First-principles data

compound	symmetry	case	method	atomic volume [A^3/atom]	observed
Ce₃In	Pm3̄m	-	PBEsol	25.9	-
YIn2AlO6	R3	+1.6% uniaxial strain along [0001]	PBEsol	12.0	-
Ti8C5	R-3m	+0.5% biaxial strain in the (0001) plane	PBEsol	12.2	-
V₂SeS	C2/m	-	MACE-MPA-0 (machine-learned potential)	15.0	-
Al	Im-3m	-	r2SCAN	16.1	Al (Fm-3m): volume = 16.60 Å³/atom (diffraction)
AsTe	P63/mmc	started as NiAs type	PET-OMAD-S (machine-learned potential)	24.7	-
K2CoTiO4	Pmm2	-	PBEsol	11.9	-
RbCl	Pm3̄m	+3% biaxial strain in the (111) plane	PBE	33.1	unstrained RbCl (Fm-3m): volume = 35.63 Å³/atom (diffraction)
TiNbGe2Si2	C2	-	PET-MAD-S 1.6 (machine-learned potential)	15.1	-
TaMoS4	P-3m1	+0.8% biaxial strain in the (10-10) plane	PBE+D3(BJ)	18.3	-
ZrPtSi	P4/nmm	-	PBEsol	19.2	ZrPtSi (Pnma): volume = 16.17 Å³/atom (295 K, diffraction)
wurtzite AlN	P63mc	-	CHGNet 0.3.0 (machine-learned potential)	10.6	volume = 10.43 Å³/atom (diffraction)
Zr₄C₃N	Pm3̄m	-	PBEsol	12.5	-
Mn2PtNi5	Cmmm	+1% uniaxial strain along [100]	PBEsol	11.5	-
Zn₃SiSe	P3m1	-	LDA	18.6	-
Na₂IrO₃	C2/m	+1.5% uniaxial strain along [100]	SevenNet-l3i5 (machine-learned potential)	11.8	-